Simulation summary

- KSnAs in P63mc, no. 186: an optimally tuned hybrid with spin-orbit coupling theoretical VBM–CBM gap 1.02 eV [experimental value: band gap = 0.65 eV (powder, diffuse reflectance)]
- epsilon-diindium trisulfide: HSE06 theoretical VBM–CBM gap 1.40 eV [experimental value: In2S3 (I41/amd): band gap = 2.12 eV (powder, optical characterisation)]